When ScGa3Al2N6 [P3m1] is calculated with PBEsol, the average volume per atom is 11.5 A^3/atom. When cubic LaB6 [No. 221] ([001] axis strained uniaxially by +1.5%) is calculated with SCAN, the average volume per atom is 10.3 A^3/atom. As measured, unstrained LaB6 (Pm-3m) has a volume of 10.26 Å³/atom (diffraction). When monoclinic WAl4 [No. 8] (+1% axial strain along [001] at fixed cross-section) is calculated with PBE (remark: doubtful), the N(E) within ~0.4 eV of EF is 0.279 states/eV per atom. When antiperovskite Mn3GaC is calculated with PET-OMat-S (machine-learned potential), the Hill shear modulus is 82.17 GPa, the polycrystalline Young's modulus (Hill) is 209.6 GPa, the elastic stiffness constant C11 is 318.9 GPa, the elastic stiffness constant C12 is 73.67 GPa, the elastic stiffness constant C44 is 62.53 GPa and the Poisson's ratio (Voigt–Reuss–Hill average) is 0.275.